Simulation summary

| Crystal | Space group | Method | Remark | Result | observed |
|---|---|---|---|---|---|
| cubic perovskite PTO | - | GGA-PBEsol | - | volume 12.1 Å³ per atom | PbTiO3 (P4mm): volume 12.67 Å³/atom (158 K, diffraction) |
| rhombohedral Al<sub>5</sub>As<sub>2</sub>PSb<sub>2</sub> | R3m, #160 | DFT-LDA | without LO-TO splitting | highest zone-center phonon 430 cm⁻¹ | - |